r2SCAN predicts that AlF9V2 (space group P-3m1, trigonal) has a largest local spin magnetic moment μ_spin of 1.647 Bohr magnetons. LDA predicts that a (010)-oriented BiSc5Te4 surface (space group Immm, orthorhombic) (5.8 Å film) has an average DOS within approximately ±0.2 eV of the Fermi level of 0.803 states/eV per atom. r2SCAN gives a (111)-oriented body-centered cubic sodium surface (9.6 Å film) (remark: doubtful: the k-mesh, or the interpolation on it, may be too coarse) a WF of 2.48 eV. In experiments on Na (Im-3m), the work function is 2.75 eV. r2SCAN+D3(BJ)-ATM gives W on the Si site in ilmenite-type zinc metasilicate (1 in 8) a cell spin magnetic moment of 2 Bohr magnetons. r2SCAN gives Br on the F site (2-fold site) in F5Rb2Ti (space group P4/mmm, tetragonal) (1 in 20) (remark: doubtful: the cells may differ in a second way, such as a distortion that only some of them made, so their differences needn't come from the stated change) a substitution energy of 3.08 eV. HSE06@PBE gives a (001)-oriented monoclinic aluminum niobate surface (18.5 Å film) a theoretical bandgap energy of 5.27 eV. MACE-MPA-0 (machine-learned potential) gives Al2CuNi3 (space group Cmmm, orthorhombic) an enthalpy of formation of -0.43 eV atom⁻¹. sX-LDA gives a (101)-oriented GePd2 surface (space group I4/mmm, tetragonal) (13.3 Å film) a WF of 4.77 eV. PBEsol predicts that a (100)-oriented Au5SrZn surface (space group I-4m2, tetragonal) (10.7 Å film) has a surface energy of 1.03 J/m². PBEsol predicts that a (11-20)-oriented As2MgSn2 surface (space group R-3m, rhombohedral) (8.1 Å film) has an average DOS within approximately ±0.2 eV of the Fermi level of 0.186 states/eV per atom. LDA gives BaMgO2 (space group Pnma, orthorhombic) a theoretical smallest valence-to-conduction band gap at the same k-point of 3.263 eV. r2SCAN gives a neutral missing Si atom (next to 4 Ir and 5 Ni) in IrNi3Si2 (space group Pmc21, orthorhombic) (24-atom cell) an average DOS within approximately ±0.4 eV of the Fermi level of 0.606 states/eV per atom.